DFT results

PbBr2, 2D sheet
functional: r²SCAN
average two-dimensional elastic modulus E_2D: 15.79 N/m

ordered ScIn0.5Ga0.5O3 in R3, #146, R3-ordered, unlike-pair fraction 75%
functional: MACE-MPA-0 (machine-learned potential)
energy difference ΔE with respect to the R3 arrangement having 100% dissimilar-atom pairs: -6.252 meV/atom

ZrSnS4 in P2/m, -2% uniaxial strain along [001]
functional: LDA
average volume per atom: 21.1 Å³/atom

ordered As2Se0.5S0.5 in Pc, #7
functional: rev-vdW-DF2
a: 6.373 Å
lattice parameter b: 10.72 Å
c-axis length: 3.921 Å
ρ_calc: 5.157 g/cm^3
avg. NN distance r_NN: 2.410 Å
conventional-cell β: 99.25 degrees

Ta4CN in P-3, #147
functional: GGA-PBEsol
average DOS within approximately ±0.4 eV of the Fermi level: 0.327 states/eV per atom
E − E(P31m ordering): -5.816 meV/atom

KLaZr2Se6 in P4/mmm, #123, at a pressure of 1.5 GPa
functional: GGA-PBEsol
volumetric strain: -2.222 %

WN2 in P6_3/mmc, #194
functional: GGA-PBEsol
B_0: 380 GPa

rhombohedral LaAlO3, at a pressure of 2 GPa
functional: r²SCAN
a: 5.346 Å
c-axis length: 13.06 Å
ρ_calc: 6.593 g/cm^3
avg. NN distance r_NN: 2.020 Å
⟨d_NN⟩ (Al site, 6-fold coordination): 1.894 Å
experiment: LaAlO3 (perovskite, R-3c) at ambient pressure: density 6.532 g/cm³ (from unit-cell volume); LaAlO3 (pseudocubic, R-3c) at ambient pressure: a = 3.792 Å (298 K, pseudocubic cell)

Cs4TiGeCl12 in R-3m, #166
functional: PET-OMat-S (machine-learned potential)
average volume per atom: 33.0 Å³/atom

Hf2MoNbN4 in P-6m2, #187
functional: GGA-PBEsol
average volume per atom: 10.7 Å³/atom

B1 RbI
functional: LDA
remark: without LO-TO splitting
ω_max(Γ): 86 1/cm
experiment: RbI (Fm-3m): highest zone-centre phonon 76 cm⁻¹ (film, far-infrared transmission)

Cd3MgS2Se2 in Cmm2
functional: r²SCAN
theoretical band gap: 1.74 eV

Pr3ZnC in Pm-3m, #221, keeping the Pr3CdC lattice
functional: r²SCAN
magnetic moment: 1.52 μB/atom

maricite-type AgMnVO4
functional: PBE+U
magnetic moment: 0.00 μB/atom

TiTa2Nb2Ru5 in P4/mmm, #123, at a pressure of 5 GPa
functional: GGA-PBEsol
average DOS within approximately ±0.2 eV of the Fermi level: 0.888 states/eV per atom

Bi3Te2Se in P3m1, #156
functional: PET-MAD-S 1.6+D3(BJ) (machine-learned potential)
G_VRH: 15.81 GPa
modulus of elasticity (Hill average): 40.61 GPa
second-order elastic constant C11: 63.56 GPa
second-order elastic constant C12: 21.27 GPa
second-order elastic constant C13: 23.57 GPa
second-order elastic constant C33: 32.98 GPa

ordered W0.5Mo0.5C in Pmm2, #25
functional: GGA-PBEsol
a: 2.820 Å
lattice parameter b: 2.898 Å
c-axis length: 5.017 Å
ρ_calc: 12.30 g/cm^3
avg. NN distance r_NN: 2.185 Å
shortest Mo–neighbor distance in the first coordination shell: 2.188 Å

ordered Ge0.75Si0.25O2 in C2, #5, (010) plane strained biaxially by +1.6%, remaining dimensions unchanged
functional: r²SCAN
reciprocal of the direction-averaged inverse hole effective mass: 2.998 m_e

Cr in Im-3m
functional: MEAM (force field)
v_L (polycrystal): 7.033 km/s
transverse wave speed c_T in a polycrystalline solid: 4.149 km/s
θ_D from the mean sound velocity: 598.5 K
experiment: longitudinal speed of sound 6.608 km/s (polycrystal, 293 K), transverse speed of sound 3980 m/s (A2 (bcc), 323 K), Debye temperature 630 K (bcc)

Mg4TeSeS2 in Cm
functional: GGA-PBEsol
electron band mass: 0.23 m_e

TiSi in Cmmm, #65
functional: GGA-PBE
E_form: -0.53 eV atom⁻¹
experiment: TiSi (Pnma): formation enthalpy -159 kJ/mol

Pt8In2Bi in P4/mmm
functional: PET-OMAD-S (machine-learned potential)
G_VRH: 49.52 GPa
modulus of elasticity (Hill average): 136.0 GPa
second-order elastic constant C11: 228.5 GPa
second-order elastic constant C12: 157.9 GPa
second-order elastic constant C13: 153.3 GPa
second-order elastic constant C33: 221.6 GPa

ordered CuGa0.5In0.5O2 in P-3m1, #164
functional: vdW-DF-cx
E_form: -1.26 eV atom⁻¹

Mg2AlNbS6 in R3, #146
functional: PET-OMat-S (machine-learned potential)
average volume per atom: 20.5 Å³/atom